r2SCAN gives Na2CaP4O12 [P4/nbm] (remark: without LO-TO splitting) a highest optical phonon frequency at Γ of 1277 cm-1. HSE06 predicts that Ba2NiWO6 [Fm-3m] (remark: without LO-TO splitting) has a highest optical phonon frequency at Γ of 833 cm-1. Experimentally, Ba2NiWO6 (Fm-3m) has a highest zone-centre phonon of 816 cm⁻¹ (powder, Raman). r²SCANh predicts that In2BAs3O12 [P63/m] (remark: without LO-TO splitting) has a highest optical phonon frequency at Γ of 1377 cm-1. r²SCAN+U+rVV10 gives Gd2W4O15 [P2_1/c] (remark: without LO-TO splitting) a highest optical phonon frequency at Γ of 1011 cm-1.